{"formula": "scandium tantalum oxide ScTaO4", "sg": "P2/m, #10", "case": "2D slab, 2 monolayers", "xc": "rVV10", "ionization energy [eV]": 8.09}
{"formula": "chromium arsenide Cr2As", "sg": "P4/nmm, #129", "case": "(001) slab, 6.2-Å-thick slab", "xc": "PBEsol", "remark": "doubtful", "net moment [μB/atom]": 0.33}
{"formula": "wurtzite MgSe", "expt.": "MgSe (zinc blende, F-43m): band gap 4.05 eV (300 K)", "xc": "r2SCAN+D4", "calculated widest gap near the Fermi level [eV]": 3.400, "calculated gap between filled and empty levels [eV]": 3.400}
{"formula": "intermetallic NbCu2Zn3", "sg": "P4/mmm, #123", "case": "(110) slab, 6.0-Å-thick slab", "xc": "LDA", "remark": "doubtful", "density of states within about 0.2 eV of the Fermi level [states/eV per atom]": 0.690}
{"formula": "ordered LaP0.2As0.8", "sg": "Immm, #71", "case": "(010) slab, 9.1-Å-thick slab", "xc": "HSE06", "calculated band gap [eV]": 0.18}
{"formula": "Sc5In3N8", "sg": "Pmmm", "case": "neutral Sc vacancy (site 1 of 2), 32-atom cell, from the pure elements", "xc": "AM05", "remark": "doubtful: it includes the strain energy of another functional's geometry", "defect formation energy [eV]": 9.19}
{"formula": "half-Heusler ZrRuSb", "case": "(110) slab, 15.5-Å-thick slab", "xc": "TM", "work function [eV]": 3.94}
{"formula": "intermetallic Y4AgIn", "sg": "P4/mmm, #123", "case": "(110) slab, 10.0-Å-thick slab", "xc": "HISS", "remark": "doubtful: it includes the strain energy of another functional's geometry", "surface energy [J/m2]": 0.93}
{"formula": "Zn2PN3", "sg": "Cmc2_1, #36", "case": "Se_N (next to 1 P), substituted fraction x = 1/18", "xc": "MS-B86bl", "remark": "doubtful: it includes the strain energy of another functional's geometry", "substitution energy [eV]": 3.60}
{"formula": "B2 PdCu", "expt.": "volume 13.34 Å³/atom (diffraction)", "xc": "r2SCAN", "volume [Å³/atom]": 13.2}
{"formula": "vanadium tantalum niobium carbide VTa2NbC4", "sg": "R3m, #160", "case": "neutral Vac_Nb, calculated in a cell of 32 atoms", "xc": "HSE06", "density of states within about 0.4 eV of the Fermi level [states/eV per atom]": 0.262}
{"formula": "intermetallic Ta11Ru", "sg": "Immm, #71", "case": "(001) slab, 20.6-Å-thick slab", "xc": "HSE06", "calculated band gap [eV]": 0.00}